Simulation summary

* InSeO4H (No. 2): HSE06 mean atomic volume 13.3 A^3/atom
* Pt5Mn (No. 12): r²SCAN mean atomic volume 15.1 A^3/atom
* AlSi2P (No. 122): HSE06 mean atomic volume 20.6 A^3/atom
* Ti3Ba3O8 (No. 12): r²SCAN mean atomic volume 14.0 A^3/atom
* C15 Mo2Zr: r²SCAN mean atomic volume 18.2 A^3/atom; vs observed: volume 18.36 Å³/atom (diffraction)
* Nb8Rh (I4/mmm): r²SCAN mean atomic volume 17.4 A^3/atom
* Cs2SnBi2 (C2/m): r2SCAN+rVV10 mean atomic volume 42.8 A^3/atom
* α-gallium sesquioxide: PBE0 mean atomic volume 9.6 A^3/atom; vs observed: Ga2O3 (C2/m): volume 10.44 Å³/atom (273 K, diffraction)
* Ni5ThSi3 (No. 63): r²SCAN mean atomic volume 13.7 A^3/atom
* HfTeSe (P3m1): r2SCAN+rVV10 mean atomic volume 28.1 A^3/atom
* TiCu3LiSe4 (No. 215): r2SCAN+rVV10 mean atomic volume 20.3 A^3/atom
* Zr6NiSb2 (P-62m): r²SCAN mean atomic volume 21.4 A^3/atom
* Ba2InI (Cmcm): r2SCAN+rVV10 mean atomic volume 42.2 A^3/atom
* HfTa2AlC2 (P63/mmc): r²SCAN mean atomic volume 13.7 A^3/atom
* dialuminum tritelluride (No. 167): r2SCAN+rVV10 mean atomic volume 26.7 A^3/atom
* ZrLa2O5 (No. 62): HSE06 mean atomic volume 15.6 A^3/atom
* Au15Pt (No. 187): r²SCAN mean atomic volume 17.4 A^3/atom
* TaTl3Se2S2 (No. 42): HSE06+D3 mean atomic volume 28.3 A^3/atom
* Hf5Sb3 (Pnma): r2SCAN+rVV10 mean atomic volume 21.7 A^3/atom
* AsSe2 (C2): r2SCAN+rVV10 mean atomic volume 26.7 A^3/atom
* holmium (No. 187), NSP calculation: r²SCAN mean atomic volume 32.0 A^3/atom; vs observed: Ho (P63/mmc): volume 31.12 Å³/atom (diffraction)
* SnGaV4C2 (No. 187): r²SCAN mean atomic volume 12.6 A^3/atom
* GaCdAgTe3 (No. 20): r2SCAN+rVV10 mean atomic volume 31.6 A^3/atom
* Ni5AsSe2 (No. 139): r2SCAN+rVV10 mean atomic volume 14.4 A^3/atom